AgI (silver monoiodide) (Cmme) by optB88-vdW (remark: doubtful: it relaxed to a cell whose proportions differ from the given one's by over 8%) → lowest optical phonon at the zone centre (negative if imaginary) -31.73 cm⁻¹
h-boron nitride, [0001]–[11̄00] shear strain: +3% by rev-vdW-DF2 (remark: doubtful: the differences between the cells may be largely numerical noise or rounding) → lowest optical phonon at the zone centre (negative if imaginary) 83.38 cm⁻¹
InAl₃Se₄ (P6₃mc) by r²SCAN+D3(BJ) → lowest optical phonon at the zone centre (negative if imaginary) 12.22 cm⁻¹
Ba₂Cu₃Se₅ (Cmmm) by r2SCAN → lowest optical phonon at the zone centre (negative if imaginary) 19.91 cm⁻¹
Sc₂InAl₂N₅ (R3m) by r2SCAN → lowest optical phonon at the zone centre (negative if imaginary) 107.7 cm⁻¹, mean electronic relative permittivity 7.337, long-wavelength refractive index (mean over directions) 2.709
InGa₅AlP₇ (R3m), lattice parameters set to InGa₅AlAs₇ values by r2SCAN → lowest optical phonon at the zone centre (negative if imaginary) 41.76 cm⁻¹
Hf₃S₃SeTe₂ (P31m), [112̄0]–[0001] shear strain: +1.12% by rVV10 → lowest optical phonon at the zone centre (negative if imaginary) 57.19 cm⁻¹
Al2SbAs (P4/mmm), -1.2% uniaxial strain along [110] by PBEsol (remark: doubtful) → lowest optical phonon at the zone centre (negative if imaginary) -57.19 cm⁻¹
SrCaLi2Sn2 (P-3m1) by PBEsol → lowest optical phonon at the zone centre (negative if imaginary) 70.65 cm⁻¹
NiPt₃ (Pmmm), lattice parameters set to NiCu₃ values by r2SCAN → lowest optical phonon at the zone centre (negative if imaginary) 116.2 cm⁻¹
CaMgSF₂ (P4mm) by r2SCAN → lowest optical phonon at the zone centre (negative if imaginary) 137.1 cm⁻¹, lattice thermal conductivity across the c axis at 300 K 9.284 W/(m K)
MoFe4 (I4/m) by EAM (force field) → lowest optical phonon at the zone centre (negative if imaginary) 171.3 cm⁻¹
SrMgZn₂Si₂ (P3̄m1) by PET-OMat-S (machine-learned potential) → lowest optical phonon at the zone centre (negative if imaginary) 67.49 cm⁻¹
Ca₂ZnC₃N₆ (C2/m), under 16 GPa by PET-MAD-S 1.6 (machine-learned potential) → lowest optical phonon at the zone centre (negative if imaginary) 31.92 cm⁻¹
In₃Al₂P₂As₃ (R3m), (0001) biaxial strain, ε = +1% by r2SCAN → lowest optical phonon at the zone centre (negative if imaginary) 37.80 cm⁻¹
Zr₄HfRu (P4/mmm) by PBEsol → lowest optical phonon at the zone centre (negative if imaginary) 67.80 cm⁻¹, resistivity from phonons at 300 K (in the basal plane) 28.87 μΩ cm, resistivity from phonons at 300 K (along c) 103.1 μΩ cm, electron-phonon coupling constant λ 0.680, electrons' mean free path at 300 K 2.943 nm
HfAlC₂ (P4/mmm) by HISS → lowest optical phonon at the zone centre (negative if imaginary) 193.1 cm⁻¹
LaIn (Cmcm) by HSE06 → lowest optical phonon at the zone centre (negative if imaginary) 54.40 cm⁻¹
MnP-type platinum monogermanide, (001) biaxial strain, ε = -3% by PET-OMat-S (machine-learned potential) → lowest optical phonon at the zone centre (negative if imaginary) 47.91 cm⁻¹
Cu₂HgZrSe₂Te₂ (Fmm2), (100) biaxial strain, ε = +1% by PET-OMat-S (machine-learned potential) → lowest optical phonon at the zone centre (negative if imaginary) 28.97 cm⁻¹
TiCr5 (C2/m), -2.4% biaxial strain in the (010) plane, other dimensions held by HSE06 → lowest optical phonon at the zone centre (negative if imaginary) 221.5 cm⁻¹
Ga2S2Te (I41md), +3% uniaxial strain along [100], other dimensions held by r2SCAN → lowest optical phonon at the zone centre (negative if imaginary) 49.93 cm⁻¹, mean electronic relative permittivity 5.712, long-wavelength refractive index (mean over directions) 2.390
Y₂VSbO₈ (I4̄m2) by PBEsol → lowest optical phonon at the zone centre (negative if imaginary) 74.39 cm⁻¹, mean electronic relative permittivity 4.110, mean lattice thermal conductivity at 300 K 3.310 W/(m K), lattice thermal conductivity along the c axis at 300 K 3.682 W/(m K), long-wavelength refractive index (mean over directions) 2.027, birefringence (extraordinary less ordinary index) 0.182
Ga₅Al₃P₈ (P3m1) by GFN1-xTB (tight binding) → lowest optical phonon at the zone centre (negative if imaginary) 35.59 cm⁻¹
Cd₂Mg₂STe₃ (Pmm2) by PET-OMAD-S (machine-learned potential) → lowest optical phonon at the zone centre (negative if imaginary) 31.41 cm⁻¹, mean lattice thermal conductivity at 300 K 3.662 W/(m K), mean lattice thermal conductivity at 300 K with a single isotope of each element 3.729 W/(m K)
chalcopyrite copper aluminum selenide, uniaxial strain ∥ [110]: +1.5% by r2SCAN → lowest optical phonon at the zone centre (negative if imaginary) 63.66 cm⁻¹
ZnS (zinc monosulfide) (P4₂/mnm) by PBEsol → lowest optical phonon at the zone centre (negative if imaginary) 29.97 cm⁻¹, mean electronic relative permittivity 5.759, mean lattice thermal conductivity at 300 K 16.51 W/(m K), lattice thermal conductivity across the c axis at 300 K 14.57 W/(m K), mean lattice thermal conductivity at 300 K with a single isotope of each element 17.40 W/(m K), long-wavelength refractive index (mean over directions) 2.400 [measured: ZnS (cubic, F-43m): electronic permittivity 5.1 (298 K); ZnS (sphalerite, F-43m): thermal conductivity 26.6 W/(m K); ZnS (wurtzite, P63mc): thermal conductivity 27 W/(m K) (in the basal plane); ZnS (zincblende, F-43m): refractive index 2.3]
PdSiS₃ (C2/m) by r²SCAN+rVV10 → lowest optical phonon at the zone centre (negative if imaginary) 51.87 cm⁻¹
Lu (P63/mmc) by PBEsol → lowest optical phonon at the zone centre (negative if imaginary) 72.51 cm⁻¹, resistivity from phonons at 300 K (in the basal plane) 52.79 μΩ cm, resistivity from phonons at 300 K (along c) 23.88 μΩ cm, electron-phonon coupling constant λ 0.564, electrons' mean free path at 300 K 2.753 nm [measured: resistivity 76.6 μΩ cm (in the basal plane, 295 K, handbook value), resistivity 34.7 μΩ cm (single crystal, along c, 298 K), electron–phonon coupling constant 0.31]
KInS3 (Cmc21) by r2SCAN → lowest optical phonon at the zone centre (negative if imaginary) -38.08 cm⁻¹
CdZn₂Te₃ (P3m1), under 1.5 GPa by PBEsol → lowest optical phonon at the zone centre (negative if imaginary) 28.05 cm⁻¹
RaInO₆I (P312) by GAM → lowest optical phonon at the zone centre (negative if imaginary) 76.34 cm⁻¹, mean electronic relative permittivity 3.345, long-wavelength refractive index (mean over directions) 1.829